Simulation summary

- ordered Sc$_{0.5}$Ga$_{0.5}$N (P4/mmm), on the lattice of ScInN2: PBEsol frequency of the lowest Γ-point optical mode (negative values denote imaginary frequencies) -168.3 cm^-1
- WC-type TaN: PBEsol (remark: without LO-TO splitting) highest Γ-point phonon frequency 554 cm^-1
- Cd2ZnSe3 (I-4m2), +3% biaxial strain in the (001) plane: HSE06@PBE calculated bandgap energy 1.44 eV; vs expt.: unstrained Cd2ZnSe3 (alloy, P63mc): band gap 1.99 eV (295 K, photoluminescence)
- CoSi$_{2}$ (I4/mmm): LDA bulk modulus K 199 GPa; vs expt.: CoSi2 (Fm-3m): bulk modulus 158 GPa (298 K, 660 A film on Si(100), from fitted C11 and C12, Brillouin scattering)
- WHfN$_{2}$ (P4/mmm): SevenNet-0 (machine-learned potential) mean atomic volume 11.1 Å3/atom
- Mg4Sn3SiAs8 (P3m1): PET-OMat-S (machine-learned potential) modulus of rigidity (Hill average) 15.40 GPa, Hill Young's modulus E$_{H}$ 41.24 GPa, c$_{11}$ 67.02 GPa, c$_{12}$ 41.49 GPa, c$_{13}$ 23.98 GPa, c$_{33}$ 72.80 GPa
- PdAg$_{2}$Br$_{4}$ (P4/mmm): AM05 (remark: doubtful: the gap is so narrow that the bands may be inverted) CBM effective mass 0.57 m0
- B1 RbCl: PBEsol (remark: without LO-TO splitting) highest Γ-point phonon frequency 113 cm^-1; vs expt.: RbCl (Fm-3m): highest zone-centre phonon 118 cm⁻¹ (film, far-infrared transmission)
- Rb$_{2}$SeBr$_{6}$ (Fm$\bar{3}$m), on the lattice of K2SeBr6: PBEsol Hill-averaged Poisson ratio 0.289, longitudinal wave velocity of the polycrystalline aggregate 2.570 km/s, transverse sound velocity v$_{t}$ of the polycrystalline aggregate 1.400 km/s, θ$_{D}$ from elastic constants 148.3 K
- PtBaSb (P$\bar{6}$m2): PBE ΔE$_{f}$ -0.89 eV/atom
- brannerite-type V$_{2}$ZnO$_{6}$, at 4 GPa: MACE-MPA-0 (machine-learned potential) mean atomic volume 11.2 Å3/atom; vs expt.: V2ZnO6 (C2) at ambient pressure: volume 11.07 Å³/atom (diffraction)
- InHgCs$_{2}$F$_{6}$ (Fm$\bar{3}$m), at 3 GPa: SevenNet-l3i5 (machine-learned potential) mean atomic volume 19.6 Å3/atom
- BaPSe$_{3}$ (P2$_{1}$/c): HSE06@PBE calculated E$_{g}$^dir 3.080 eV
- Pt$_{3}$PdSi$_{4}$ (Pm): PBE ΔE$_{f}$ -0.64 eV/atom
- NiCoSi (F$\bar{4}$3m): PBEsol ΔE$_{f}$ -0.05 eV/atom
- MgZr11Si8 (P4/m): PET-OMat-S (machine-learned potential) mean atomic volume 18.7 Å3/atom
- NiFe$_{3}$Li$_{4}$O$_{8}$ (R$\bar{3}$m), -2.4% biaxial strain in the (0001) plane: PBEsol electronic DOS in a window of about ±0.4 eV centered on the Fermi energy 0.614 states/eV per atom, degree of spin polarisation around E$_{F}$ -59.01 %, average in-plane stress (tensile positive) -8.810 GPa
- FeBi$_{2}$RuO$_{6}$ (C2/m): SCAN (remark: doubtful) net spin moment 0.32 μB/atom
- WB$_{4}$ (Immm): PBEsol ΔE$_{f}$ -0.16 eV/atom
- PdTiSi$_{2}$ (P2$_{1}$/m), +1.2% biaxial strain in the (100) plane: PBEsol a-axis length 4.800 Å, length of lattice vector b 3.564 Å, lattice constant c 6.943 Å, ρ 5.891 g/cm³, ⟨d$_{NN}$⟩ 2.422 Å, shortest bond length from Pd to its first coordination sphere 2.412 Å
- ordered InTe$_{0.5}$S$_{0.5}$ (Fmmm): AM05 (remark: doubtful: it includes the strain energy of another functional's geometry) ΔE$_{f}$ -0.28 eV/atom
- SnPbAg$_{2}$S$_{4}$ (C2/m): r2SCAN (remark: doubtful: it includes the strain energy of another functional's geometry) ΔE$_{f}$ -0.35 eV/atom
- RuMnAs (P$\bar{6}$2m): LDA net spin moment 1.30 μB/atom; vs expt.: saturation moment per atom 1.3 μB (Fe2P type)
- PdFe2 (P63/mmc): EAM (force field) (remark: without LO-TO splitting) highest Γ-point phonon frequency 255 cm^-1